Computed values

When the point defect W$_{Ti}$ in TiMoN$_{2}$ in No. 187 (1 in every 9 substituted) is calculated with DFT (PBEsol), the substitutional energy is 3.1 eV.
When the point defect Bi$_{S}$ (next to 3 Mo) in MoHfS$_{4}$ in No. 187 (6.25% Bi substitution) is calculated with PBE+D3(BJ), the a-axis lattice constant is 3.358 angstrom, the c-axis lattice parameter is 11.97 angstrom, the average distance from the dopant site to its 3 nearest neighbors is 2.889 angstrom and the per-atom volume change ΔV/V$_{0}$ is 1.586 %.
When β-SbO$_{2}$ is calculated with DFT (PBEsol), the mean atomic volume is 13 Å^3/atom. Measurements on SbO2 (C2/c) find a volume of 12.66 Å³/atom (diffraction).
When H$_{3}$AlS$_{3}$ in No. 19 is calculated with DFT (PBE), the a-axis lattice constant is 6.554 angstrom, the cell length b is 6.559 angstrom and the c-axis lattice parameter is 9.360 angstrom.
When the point defect Cl$_{S}$ in CaS in No. 166 ((111)-oriented, in-plane biaxial strain of +1.2%, 1 of 16 sites doped) is calculated with DFT (PBEsol) (remark: doubtful: it includes the strain energy of another functional's geometry), the substitutional energy is 0.7 eV.
When the point defect Vac$_{Pt}^{0}$ (next to 8 Pt and 4 Ru) in RuPt$_{4}$ in No. 139 (25-atom simulation cell, Pt-rich chemical potentials) is calculated with SevenNet-0 (machine-learned potential), the formation enthalpy is 1.2 eV.
We ran DFT (PBE) on the (010) surface of CoTe2 in Pnnm (15.5 Å film) and found that its near-Fermi-level density of states (DOS, window half-width ≈ 0.2 eV) is 0.524 states/eV per atom.
We ran r2SCAN+D3(BJ) on the (110) facet of TiMoN in No. 109 (t$_{film}$ = 5.9 Å) and found that its computed E$_{gap}$ is 0.0 eV.
We ran WC on Sr$_{2}$HfZrO$_{6}$ in No. 87 and found that its average electron effective mass is 0.67 mₑ.
We ran r2SCAN0 on BaSrTiSnO$_{6}$ in No. 25 (remark: doubtful: it includes the strain energy of another functional's geometry) and found that its ΔH$_{mix}$ relative to Ba$_{2}$TiSnO$_{6}$ (P4mm) and Sr$_{2}$TiSnO$_{6}$ (P4mm) is 3.846 meV/atom.
We ran DFT (r2SCAN) on a (0001) thin film of Cu (thickness ~8 Å, Pd replacing the outermost Cu atoms) and found that its workfunction is 5.2 eV.
When the (110) surface of TiCo2Hg in Fm-3m (4.3 Å film) is calculated with DFT-LDA, the near-Fermi-level density of states (DOS, window half-width ≈ 0.2 eV) is 1.120 states/eV per atom.
When HfGeO$_{4}$ in No. 65 is calculated with DFT (PBE), the static dielectric constant ε$_{0}$ is 22.
When the (11-20) facet of TaVC in No. 156 (t$_{film}$ = 4.5 Å) is calculated with PW91, the near-Fermi-level density of states (DOS, window half-width ≈ 0.2 eV) is 0.934 states/eV per atom.
When InAs is calculated with CHGNet 0.3.0 (machine-learned potential), the mean atomic volume is 30 Å^3/atom. When InAs (F-43m) is measured, the volume is 27.79 Å³/atom (diffraction).
We ran DFT (PBE) on Ti$_{2}$GeO$_{6}$ in No. 21 (remark: doubtful) and found that its average electron effective mass is 1.58 mₑ.
When a neutral K vacancy in KLaO2 in R-3m (28-atom cell) is calculated with DFT (PBEsol), the average outward breathing displacement of the defect's nearest neighbours is 0.121 angstrom and the largest displacement magnitude among host-lattice atoms is 0.129 angstrom.
We ran DFT (PBE) on Cd2Zn3S4Se in R3m and found that its computed largest energy gap near the Fermi level is 1.193 eV and its computed energy gap between occupied and unoccupied states is 1.193 eV.
We ran DFT (PBE) on the point defect Cd$_{Ga}$ in InGaPSb in No. 160 (1 in every 7 substituted) and found that its near-Fermi-level density of states (DOS, window half-width ≈ 0.4 eV) is 0.153 states/eV per atom.
We ran DFT (PBE) on a neutral Se interstitial in NaCuSe in Cmme (under +0.8% of biaxial strain in the (110) plane, 24-atom cell) and found that its computed largest energy gap near the Fermi level is 0.565 eV and its computed energy gap between occupied and unoccupied states is 0.565 eV.
When the (100) facet of cassiterite (SnO$_{2}$) (t$_{film}$ = 7.3 Å) is calculated with DFT (r2SCAN), the conduction band minimum below the vacuum level is 6.2 eV. Measurements on SnO2 (P42/mnm) find an electron affinity of 4.9 eV.
We ran DFT (PBE) on the (100) facet of LiFeP in No. 129 (t$_{film}$ = 3.6 Å) (remark: doubtful) and found that its workfunction is 4.0 eV.
When the (001) surface of Ta2NbGe4Si2 in C222 (6.7 Å film) is calculated with DFT (PBE), the computed E$_{gap}$ is 0.0 eV.
We ran hybrid DFT (HSE06) on tetragonal ZrO$_{2}$ and found that its computed E$_{g}$ (direct) is 5.871 eV. In the lab, ZrO2 (tetragonal, P42/nmc) shows a smallest direct gap of 5.87 eV (film, nanostructure, 5 nm layers in Al2O3 nanolaminate, Al2O3 absorption subtracted, optical transmission and reflection).